{"compound": "MgSiO3", "space_group": "C2/m", "method": "PBEsol", "transverse speed of sound in a polycrystal [km/s]": 5.047, "elastic Debye temperature [K]": 772.9, "expt.": "MgSiO3 (Pbca): Debye temperature 732 K (single crystal, from elastic constants, mean sound speed from measured single-crystal elastic constants); MgSiO3 (bridgmanite, Pnma): transverse speed of sound 6.69 km/s"}
{"compound": "rhombohedral Lu₂O₆ScY", "space_group": "R3", "method": "PBEsol", "transverse speed of sound in a polycrystal [km/s]": 3.277, "elastic Debye temperature [K]": 450.2}
{"compound": "CuPd3", "space_group": "Pm-3m", "method": "MEAM (force field)", "transverse speed of sound in a polycrystal [km/s]": 2.092, "elastic Debye temperature [K]": 293.0}
{"compound": "Ga4AlAs5", "space_group": "Cm", "method": "PBEsol", "remark": "doubtful: it relaxed to a cell whose proportions differ from the given one's by over 8%", "transverse speed of sound in a polycrystal [km/s]": 2.901, "elastic Debye temperature [K]": 337.4}
{"compound": "Fe4Co3NiAl8", "space_group": "Pm-3m", "method": "PET-OMat-S (machine-learned potential)", "transverse speed of sound in a polycrystal [km/s]": 4.377, "elastic Debye temperature [K]": 635.9}
{"compound": "orthorhombic AgCu₃Ni₂", "space_group": "Amm2", "method": "MACE-MPA-0 (machine-learned potential)", "transverse speed of sound in a polycrystal [km/s]": 2.450, "elastic Debye temperature [K]": 351.1}
{"compound": "MgAg2", "space_group": "Immm", "method": "LDA", "transverse speed of sound in a polycrystal [km/s]": 1.863, "elastic Debye temperature [K]": 245.2}
{"compound": "tetragonal O₃Pd₄Se", "space_group": "I-42m", "method": "MACE-MPA-0 (machine-learned potential)", "transverse speed of sound in a polycrystal [km/s]": 1.843, "elastic Debye temperature [K]": 252.2}
{"compound": "orthorhombic ordered Sc₀.₆Al₀.₄N", "space_group": "Immm", "method": "PBE", "transverse speed of sound in a polycrystal [km/s]": 5.979, "elastic Debye temperature [K]": 903.9}
{"compound": "orthorhombic Ag₃Mg", "space_group": "Imm2", "method": "EAM (force field)", "remark": "doubtful: it relaxed to a cell whose proportions differ from the given one's by over 8%", "transverse speed of sound in a polycrystal [km/s]": 1.697, "elastic Debye temperature [K]": 216.6}
{"compound": "Mn3W", "space_group": "Fm-3m", "method": "SevenNet-0 (machine-learned potential)", "transverse speed of sound in a polycrystal [km/s]": 1.679, "elastic Debye temperature [K]": 245.3}
{"compound": "monoclinic ordered Na₀.₅Li₀.₅Si₂N₃", "space_group": "Cm", "method": "PET-MAD-S 1.6 (machine-learned potential)", "transverse speed of sound in a polycrystal [km/s]": 6.290, "elastic Debye temperature [K]": 956.0}